{"formula": "Mg2SiGeO6", "sg": "No. 8", "xc": "PBE", "ΔE_f [eV atom⁻¹]": -2.5}
{"formula": "Ge2SiC", "sg": "No. 160", "xc": "SevenNet-l3i5 (machine-learned potential)", "remark": "doubtful: it relaxed to a cell whose proportions differ from the given one's by over 8%", "ΔE_f [eV atom⁻¹]": 0.5}
{"formula": "Ba2AlAs", "sg": "No. 38", "xc": "SevenNet-l3i5 (machine-learned potential)", "ΔE_f [eV atom⁻¹]": -0.6}
{"formula": "Ga3P2As", "sg": "No. 119", "xc": "PET-OMat-S (machine-learned potential)", "ΔE_f [eV atom⁻¹]": -0.4}
{"formula": "TiTaSi4", "sg": "Amm2", "xc": "PBE", "remark": "doubtful: it includes the strain energy of another functional's geometry", "ΔE_f [eV atom⁻¹]": -0.4}
{"formula": "Pt2Mo-type VNi2", "sg": "No. 71", "xc": "PBE", "remark": "doubtful: it includes the strain energy of another functional's geometry", "ΔE_f [eV atom⁻¹]": -0.2}
{"formula": "Ti2VCN2", "sg": "No. 156", "xc": "r2SCAN", "remark": "doubtful: it includes the strain energy of another functional's geometry", "ΔE_f [eV atom⁻¹]": -1.5}
{"formula": "Al2InGa3As6", "sg": "P31m", "xc": "rSCAN", "remark": "doubtful: it includes the strain energy of another functional's geometry", "ΔE_f [eV atom⁻¹]": -0.5}
{"formula": "lithium cobalt oxide", "sg": "No. 186", "xc": "WC", "remark": "doubtful: it includes the strain energy of another functional's geometry", "ΔE_f [eV atom⁻¹]": -1.6, "experimental value": "LiCoO2 (R-3m): formation enthalpy = -678.1 kJ/mol (powder, 298 K, high-temperature oxide melt drop solution calorimetry)"}
{"formula": "In2GaSbAs2", "sg": "P3m1", "xc": "PBE", "ΔE_f [eV atom⁻¹]": -0.2}
{"formula": "CaCd3", "sg": "Pm-3m", "xc": "PET-OMat-S (machine-learned potential)", "ΔE_f [eV atom⁻¹]": -0.2, "experimental value": "CaCd3 (phase not stated): formation enthalpy = -30 kcal/mol (298 K)"}
{"formula": "titanium oxybromide", "sg": "No. 59", "case": "freestanding sheet, 1L nanosheet", "xc": "SevenNet-0 (machine-learned potential)", "remark": "doubtful: it includes the strain energy of another functional's geometry", "ΔE_f [eV atom⁻¹]": -2.2}
{"formula": "IrCo2Pt3", "sg": "No. 164", "xc": "MACE-MPA-0 (machine-learned potential)", "ΔE_f [eV atom⁻¹]": 0.0}
{"formula": "CsScW2O8", "sg": "No. 164", "xc": "r2SCAN", "ΔE_f [eV atom⁻¹]": -2.7}
{"formula": "CsKNaAlH6", "sg": "F-43m", "xc": "PBEsol+D3(BJ)", "ΔE_f [eV atom⁻¹]": -0.3}
{"formula": "FeCoP", "sg": "No. 62", "xc": "SevenNet-l3i5 (machine-learned potential)", "ΔE_f [eV atom⁻¹]": -0.6}